Formula & Space group & Case & Method & Result & expt. \\
\hline
tetragonal As1 Cu4 & I4/m, no. 87 & - & SOGGA11 & DOS within ~0.2 eV of EF 0.331 states/eV per atom; shear modulus (VRH average) 30.53 GPa; E_Hill 85.13 GPa; stiffness matrix element C11 173.7 GPa; stiffness matrix element C12 114.8 GPa; stiffness matrix element C13 115.8 GPa & - \\
Ca2LaTaO6 & C2/m & - & r²SCAN & cell volume per atom 14.3 Å³/atom & - \\
rhombohedral Al3 Ga1 P1 Sb3 & R3m, no. 160 & - & HSE12s & cell volume per atom 27.0 Å³/atom & - \\
β-copper mercury iodide & - & - & PBEsol+D3(BJ) & calculated VBM–CBM gap 0.73 eV & Cu2HgI4 (I-42m): band gap = 1.96 eV (film, optical measurement) \\
orthorhombic magnesium aluminum oxide & Imma, no. 74 & - & PET-OMAD-S (machine-learned potential) & κl,avg (300 K) 43.20 W m-1 K-1; isotropic average of the lattice thermal conductivity tensor at 300 K in the absence of isotopic disorder 44.03 W m-1 K-1 & MgAl2O4 (spinel, Fd-3m): thermal conductivity = 14.6 W/(m K) (300 K) \\
tetragonal Hf1 Nb1 Ru1 Zn1 & I4/mmm, no. 139 & +1.12% shear strain between [001] and [110] & HISS & DOS within ~0.2 eV of EF 0.429 states/eV per atom; E(ε) − E(0) 0.493 meV per atom; stress in shear 0.854 GPa & - \\
IO2F & Cc & +1% biaxial strain in the (010) plane & rVV10 & E(ε) − E(0) 0.459 meV per atom; mean in-plane stress σ∥ (positive = tensile) 0.452 GPa & - \\
orthorhombic Al1 As3 B2 & Imm2, no. 44 & - & DSH & calculated VBM–CBM gap 1.16 eV & - \\